Calculated properties

Calculations on Cd5 F5 K2 Na3 O5 (P4mm, #99) with r2SCAN meta-GGA yield a cell volume per atom of 14 Å³/atom.

With r2SCAN meta-GGA, we obtain for B4 Mn1 Yb1 (P6/mmm, #191) a cell volume per atom of 9 Å³/atom.

Calculations on Cl6 Hg1 K2 Mn1 (I4/m, #87) with r²SCAN+U yield a cell volume per atom of 26 Å³/atom.

With r2SCAN meta-GGA, we obtain for Al1 Zr3 (Pm-3m, #221) a cell volume per atom of 21 Å³/atom. In experiments on it, the volume is 21.18 Å³/atom (diffraction).

With r2SCAN meta-GGA, we obtain for H2 Na1 Pd2 (P6/mmm, #191) a cell volume per atom of 13 Å³/atom.

Calculations on Br2 Hg3 Te2 (I213, #199) with r2SCAN meta-GGA yield a cell volume per atom of 33 Å³/atom. In the lab, it shows a volume of 31.01 Å³/atom (diffraction).

With DFT (PBE), we obtain for B1 La1 N1 Os1 (P4/nmm, #129) a cell volume per atom of 14 Å³/atom.

With r²SCAN+rVV10, we obtain for Ca1 Cl1 N1 Sr1 (R-3m, #166) a cell volume per atom of 21 Å³/atom.

With r2SCAN meta-GGA, we obtain for Pr2OSe2 (P21/c) a cell volume per atom of 24 Å³/atom. Experiment gives Pr2OSe2 (P21/c) a volume of 23.31 Å³/atom (diffraction).

With DFT (PBE), we obtain for ordered V3Sn0.5Si0.5 (Pm-3, #200) a cell volume per atom of 14 Å³/atom.

With r2SCAN meta-GGA, we obtain for Bi2 Cl13 Mn2 Tl3 (Cm, #8) a cell volume per atom of 29 Å³/atom.

Calculations on elpasolite Cs2KYF6 with r²SCAN+rVV10 yield a cell volume per atom of 21 Å³/atom. Experiment gives it a volume of 21.06 Å³/atom (diffraction).

Calculations on C1 Li1 N1 O1 (R3m, #160) with r²SCAN+rVV10 yield a cell volume per atom of 11 Å³/atom.

Calculations on Cr2 Pt1 Zn1 (P4/mmm, #123) with DFT (PBE) yield a cell volume per atom of 14 Å³/atom.

With DFT (PBE), we obtain for Y6CoTe2 (P-62m) a cell volume per atom of 27 Å³/atom.

Calculations on Er2 Re3 Si3 (I4/m, #87) with r2SCAN meta-GGA yield a cell volume per atom of 16 Å³/atom.

With r2SCAN meta-GGA, we obtain for Ge1 Na1 O4 Rh1 (Pnma, #62) a cell volume per atom of 10 Å³/atom.

Calculations on SrHgTe2 (C2/m) with r²SCAN+rVV10 yield a cell volume per atom of 36 Å³/atom.

Calculations on Bi1 I1 O2 Sr1 (Cmcm, #63) with DFT (PBE) yield a cell volume per atom of 24 Å³/atom. Experimentally, it has a volume of 22.80 Å³/atom (diffraction).

Calculations on NaCuFe2S4 (P21) with r2SCAN meta-GGA yield a cell volume per atom of 20 Å³/atom.

With DFT (PBEsol), we obtain for Ho5 In3 (Cmmm, #65) a cell volume per atom of 26 Å³/atom.

With r²SCAN+rVV10, we obtain for Br2 Cl4 Pd3 (C2/m, #12) a cell volume per atom of 24 Å³/atom.

With r²SCAN+rVV10, we obtain for Mo1 Nb1 O6 Sr2 (I4/m, #87) a cell volume per atom of 13 Å³/atom.

With r2SCAN meta-GGA, we obtain for Bi2 Si1 Ti5 (I4/mcm, #140) a cell volume per atom of 18 Å³/atom.